Simulation summary

Compound & Symmetry & System & Theory & Remark & Result & measured \\
\hline
Sr2HfTiO6 & I4/m & (100) surface, 8.5 Å film & DFT-PBE & - & valence band maximum below the vacuum level 6.0 eV & - \\
MoNTa & P4/nmm & O$_{\mathrm{N}}$ center, 1 in 8 & DFT-PBE & - & N(E) within ~0.4 eV of E$_{F}$ 0.289 states/eV per atom & - \\
ordered Hf$_{0.25}$Zr$_{0.75}$O$_{2}$ & Pmm2 & - & DFT-PBEsol & - & theoretical max. energy gap near E$_{F}$ 4.122 eV; theoretical E$_{LUMO}$ − E$_{HOMO}$ 4.122 eV & - \\
AlBN$_{2}$ & - & (11-20) film, about 9 Å thick (on the ordered crystal's own axes), with Sc for the outermost Al & optB88-vdW & - & valence band maximum below the vacuum level 3.4 eV & - \\
CrFeO3 & R-3 & neutral Cr vacancy, 40-atom cell & DFT (r2SCAN) & - & average outward movement of the atoms coordinating the defect site 0.166 Å; largest displacement of a host atom 0.212 Å & - \\
ordered W$_{0.5}$Mo$_{0.5}$ & Cmmm & (100) surface, 6.3 Å film & DFT-PBEsol & - & average nearest-neighbor distance 2.591 Å; z$_{max}$ − z$_{min}$ of the slab's atomic positions 4.402 Å; shortest interatomic distance 2.588 Å & - \\
phoenicochroite (CrO$_{5}$Pb$_{2}$) & - & - & DFT (r2SCAN) & - & cell parameter a 13.99 Å; b-axis lattice constant 5.705 Å; c-axis lattice parameter 7.159 Å & a = 14.018, b = 5.683, c = 7.143 Å (powder X-ray and electron diffraction, on the paper's own axes) \\
ordered Ga$_{0.25}$Al$_{0.75}$N & Cm & neutral V$_{\mathrm{N}}$ center (site 6 of 8), 32-atom cell & DFT (r2SCAN) & - & theoretical max. energy gap near E$_{F}$ 2.209 eV; theoretical E$_{LUMO}$ − E$_{HOMO}$ 0.000 eV & Ga0.25Al0.75N (alloy, wurtzite, P63mc): band gap 5.25 eV (film, 300 K, deep-UV photoluminescence) \\
ordered Sc$_{0.5}$Al$_{0.5}$N & R$\bar{3}$m & - & r²SCAN+rVV10 & - & theoretical max. energy gap near E$_{F}$ 0.861 eV; theoretical E$_{LUMO}$ − E$_{HOMO}$ 0.861 eV & - \\
HfTiO4 & I-4m2 & V substituting for Ti, 1 in 5 & DFT-PBE & - & theoretical max. energy gap near E$_{F}$ 1.415 eV; theoretical E$_{LUMO}$ − E$_{HOMO}$ 0.154 eV & HfTiO4 (orthorhombic, Pbcn): optical gap 3.42 eV (film, annealed, indirect allowed transition, XPS Hf:Ti 0.38:0.62, optical absorption) \\
ordered Sn$_{0.5}$Ge$_{0.5}$Te & C2/m & (11$\bar{2}$0) surface, 4.3 Å film & DFT-PBEsol & - & theoretical E$_{g}$ (direct) 0.626 eV & - \\
Cs$_{2}$LiNaO$_{4}$Si & P1 & - & DFT-PBEsol & - & theoretical energy gap 3.2 eV & - \\
elemental manganese & P4$_{1}$32 & - & revPBE & - & theoretical energy gap 0.0 eV & band gap 0 eV (a metal, no gap) \\
As$_{3}$GaIn$_{2}$ & I$\bar{4}$m2 & (100) surface, 4.2 Å film & DFT-PBEsol & - & theoretical energy gap 1.1 eV & - \\
Cu$_{2}$O$_{4}$Pd & C2/c & N$_{\mathrm{O}}$ center, 1 in 16 & DFT-PBEsol & - & cell parameter a 7.539 Å; b-axis lattice constant 10.02 Å; c-axis lattice parameter 5.331 Å; average of the 3 shortest interatomic distances from the doping site 1.900 Å; change in average atomic volume -0.628 % & - \\
Ga$_{3}$N$_{2}$P & Cmc2$_{1}$ & - & WC & - & theoretical energy gap 1.6 eV & - \\
chalcopyrite CGSe & I$\bar{4}$2d & (110) surface, 7.9 Å film & PET-MAD-S 1.6+D3(BJ) (machine-learned potential) & - & surface energy γ 0.6 J m-2 & - \\
C$_{4}$NbSi$_{3}$ & P3m1 & - & DFT (LDA) & - & N(E) within ~0.4 eV of E$_{F}$ 0.256 states/eV per atom & - \\
Ti2VFe3 & P-3m1 & - & DFT (LDA) & - & net magnetization 0.1 Bohr magnetons per atom & - \\
ordered ZrSi$_{0.5}$Ge$_{0.5}$O$_{4}$ & Pmmm & - & mBJ & doubtful & harmonic average of the effective mass of holes over crystal directions 3.114 mₑ & - \\
AuPS$_{4}$ & I$\bar{4}$ & (100) surface, 16.4 Å film & DFT-PBE & - & electron affinity χ 5.4 eV & - \\
Bi$_{2}$MnTe$_{4}$ & - & neutral V$_{\mathrm{Te}}$ center (next to 3 Bi) in a sheet, 28-atom cell & DFT (r2SCAN) & doubtful & electron affinity χ 4.3 eV & - \\
BiNa$_{3}$O$_{4}$ & P2/c & neutral V$_{\mathrm{O}}$ center (4-fold site), 32-atom cell & DFT (r2SCAN) & - & largest displacement of a host atom 0.245 Å & - \\
In$_{3}$SSe$_{2}$ & Cm & - & PBE+D3(BJ) & - & average electron effective mass 0.09 mₑ & - \\